RbO3Cl (R3m) | r2SCAN | volume 17 Å³/atom; vs measured: volume = 17.51 Å³/atom (diffraction)
delafossite copper indium oxide (R-3m), at 1.5 GPa | PBEsol | volume 13 Å³/atom; vs measured: CuInO2 (R-3m) at ambient pressure: volume = 13.60 Å³/atom (diffraction)
chalcopyrite CuAlS2 (I-42d) | PET-OMAD-S (machine-learned potential) | volume 18 Å³/atom; vs measured: volume = 18.38 Å³/atom (diffraction)
Co6TaTi (P-6m2) | SevenNet-l3i5 (machine-learned potential) | volume 12 Å³/atom